CdI2-type silicon disulfide / rev-vdW-DF2 / exfoliation energy 19.13 meV/Å²
O3-Na₃Ni₂SbO₆ / HSE06 / calculated band gap 4.12 eV
wurtzite-stannite Cu₂HgGeS₄ / HSE06 / volume 20.2 Å³/atom; vs lab value: Cu2HgGeS4 (I-42m): volume = 19.84 Å³/atom (diffraction)
indium(III) arsenide (InAs) in P4/nmm / r2SCAN+rVV10 / shear modulus 19 GPa / Young's modulus 51 GPa; vs lab value: InAs (F-43m): shear modulus = 28 GPa, Young's modulus = 74 GPa
Ba₅Zn₆ in Cmmm / r2SCAN / volume 33.2 Å³/atom
zirconium digermanide (ZrGe₂) in Cmcm, H at an interstitial site (Hᵢ) / r2SCAN (remark: sensitive to the k-mesh) / binding energy of one added H atom -1.07 eV
Ag₂MgSiS₄ in I4̄2m / HSE06 / calculated least direct gap 2.76 eV
Hf₂SnO₆ in C2/m / r2SCAN+U / bulk modulus 228 GPa